DFT results

GGA-PBE gives NaCl-type stannous telluride a volume of 32.9 Å³ per atom. When it is measured, the volume is 31.55 Å³/atom (diffraction).
r²SCAN predicts that Sc$_{3}$VH$_{8}$ (Pm$\bar{3}$m) has a formation energy of -0.62 eV per atom.